Computed values

formula, symmetry, system, observed, theory, remark, result
CoCrN2, P63mc, -, -, GGA-PBEsol, -, bulk elastic modulus 329 GPa
AlAgZr2, "I4/mmm, No. 139", in the Zr2ZnAl lattice, -, HSE, -, density of electronic states g(E) within roughly 0.2 eV on either side of the Fermi level 0.613 states/eV per atom; avg. Fermi velocity vF 4.838 10⁵ m/s
VPt2S6, C2/m, on the lattice of SnPt2S6, -, HSE06+D3(BJ), -, net magnetization 0.12 μB per atom
monoclinic gallium(III) sulfide, -, -, "highest zone-centre phonon 411 cm⁻¹ (powder, infrared spectroscopy)", PET-OMat-S (machine-learned potential), without LO-TO splitting, maximum zone-center phonon frequency (no LO-TO splitting) 387 cm⁻¹
SnNaAs, "P6_3mc, No. 186", -, -, PET-OMat-S+D3(BJ) (machine-learned potential), -, lowest q = 0 optical phonon frequency ν_opt (minus sign if imaginary) 35.86 cm⁻¹; direction-averaged lattice contribution to the thermal conductivity at 300 K 1.717 W m-1 K-1; lattice thermal conductivity κ⊥ (normal to c) at 300 K 2.055 W m-1 K-1; κL along the c axis at 300 K 1.043 W m-1 K-1; mean κ_lat of the monoisotopic crystal at T = 300 K 1.731 W m-1 K-1
SnNiPd2, "P4/mmm, No. 123", -, -, HSE, -, theoretical band gap 0.00 eV
SnCu3, "I4/mmm, No. 139", -, "SnCu3 (Cmcm): volume 14.27 Å³/atom (293 K, diffraction)", MACE-MPA-0 (machine-learned potential), -, mean atomic volume 14.4 Å³ per atom
ordered Mg0.5Zn0.5IrGa, "P-3m1, No. 164", -, -, GGA-PBEsol, -, density of electronic states g(E) within roughly 0.2 eV on either side of the Fermi level 0.363 states/eV per atom; Drude plasma energy ħω_p averaged over directions 5.741 eV; intraband plasma energy for polarisation parallel to the basal plane 6.311 eV; Drude ħω_p (c-axis component) 4.384 eV; directionally averaged resistivity–mean free path product 11.04 10⁻¹⁶ Ω m²; basal-plane ρλ 9.346 10⁻¹⁶ Ω m²